Computed values

praseodymium hexaboride (PrB$_6$) [Pm$\bar{3}$m]; PBE+D3; volume per atom 10 Å³/atom [experiment: volume = 10.00 Å³/atom (diffraction)]
tungsten oxytetrachloride (WOCl$_4$) [I4]; rev-vdW-DF2; volume per atom 23 Å³/atom [experiment: volume = 23.94 Å³/atom (diffraction)]
Nd$_3$Ga$_3$Ge$_2$O$_{10}$S$_3$ [P$\bar{6}$2c]; r²SCAN+D3; volume per atom 15 Å³/atom
chalcopyrite zinc germanium phosphide [I$\bar{4}$2d]; HSE06; volume per atom 20 Å³/atom [experiment: volume = 20.05 Å³/atom (diffraction)]
rhombohedral perovskite cesium germanium iodide; B3LYP (remark: it relaxed far from the starting structure); volume per atom 51 Å³/atom [experiment: volume = 42.79 Å³/atom (293 K, diffraction)]
lithium calcium osmium oxide (LiCa$_3$OsO$_6$) [R$\bar{3}$c]; r²SCAN+D4; volume per atom 12 Å³/atom [experiment: volume = 12.17 Å³/atom (290 K, diffraction)]
MnP-type iridium monosilicide; r2SCAN; volume per atom 14 Å³/atom [experiment: volume = 13.99 Å³/atom (diffraction)]
scheelite-type barium molybdate; r²SCAN, at 300 K with vibrations; volume per atom 17 Å³/atom [experiment: volume = 16.67 Å³/atom (298 K, diffraction)]
2-manganese tetraphosphide [P$\bar{1}$]; PBE+U; volume per atom 19 Å³/atom [experiment: volume = 14.61 Å³/atom (diffraction)]
Ho-Au compound HoAu$_3$ [Pmmn]; B3LYP; volume per atom 21 Å³/atom [experiment: volume = 19.13 Å³/atom (diffraction)]
orthorhombic silicon disulfide; HSEsol; volume per atom 27 Å³/atom [experiment: volume = 24.65 Å³/atom (diffraction)]
BeAl6O10 [P21/c]; r²SCAN+D3; volume per atom 9 Å³/atom
alpha-manganese sulfide; LAK; volume per atom 18 Å³/atom [experiment: volume = 17.82 Å³/atom (diffraction)]
indium vanadate-III; PBEsol; volume per atom 14 Å³/atom [experiment: volume = 13.53 Å³/atom (diffraction)]
zircon-type lutetium phosphate; HSE06; volume per atom 12 Å³/atom [experiment: volume = 11.45 Å³/atom (diffraction)]
phosphoric acid (H$_3$PO$_4$) [P2$_1$/c]; r²SCANh; volume per atom 10 Å³/atom [experiment: volume = 9.01 Å³/atom (295 K, diffraction)]
cubic zinc sulfide; MS2; volume per atom 19 Å³/atom [experiment: volume = 19.09 Å³/atom (diffraction)]
hexagonal hafnium diboride; LDA; volume per atom 10 Å³/atom [experiment: volume = 9.90 Å³/atom (diffraction)]
monoclinic samarium phosphate; r²SCAN+D4; volume per atom 12 Å³/atom [experiment: volume = 11.76 Å³/atom (diffraction)]
alpha-ferric oxide; B3LYP; volume per atom 10 Å³/atom [experiment: volume = 10.04 Å³/atom (diffraction)]
monazite-type europium phosphate; r²SCAN0; volume per atom 12 Å³/atom [experiment: volume = 11.57 Å³/atom (diffraction)]
orthorhombic bismuth tantalate; optB88-vdW; volume per atom 14 Å³/atom [experiment: volume = 13.72 Å³/atom (diffraction)]
Na2MoO4 [Fd-3m]; revPBE; volume per atom 15 Å³/atom [experiment: volume = 13.50 Å³/atom (298 K, diffraction)]
Ru3Sn7 [Im-3m]; revPBE+D3; volume per atom 20 Å³/atom [experiment: volume = 20.46 Å³/atom (293 K, diffraction)]
α-iron; vdW-DF2; volume per atom 12 Å³/atom [experiment: volume = 11.64 Å³/atom (10 K, diffraction)]
half-Heusler HfPdSn; PET-MAD (a learned potential that was trained on r²SCAN), at its own relaxed structure and not DFT's; volume per atom 21 Å³/atom [experiment: volume = 20.83 Å³/atom (diffraction)]
cubic zirconia [Fm$\bar{3}$m]; BLYP; volume per atom 11 Å³/atom [experiment: volume = 11.34 Å³/atom (diffraction)]
Na2In2GeSe6 [Cc]; PBE0; volume per atom 30 Å³/atom [experiment: volume = 28.33 Å³/atom (293 K, diffraction)]
defect chalcopyrite HgIn$_2$Te$_4$; PBEsol; volume per atom 34 Å³/atom [experiment: volume = 33.81 Å³/atom (diffraction)]
willemite (zinc silicate); vdW-DF3-opt2; volume per atom 13 Å³/atom [experiment: volume = 12.42 Å³/atom (diffraction)]
A15 Zr$_3$Au [Pm$\bar{3}$n]; AM05; volume per atom 20 Å³/atom [experiment: volume = 20.64 Å³/atom (diffraction)]
rock-salt strontium oxide; PBEsol; volume per atom 17 Å³/atom [experiment: volume = 17.18 Å³/atom (diffraction)]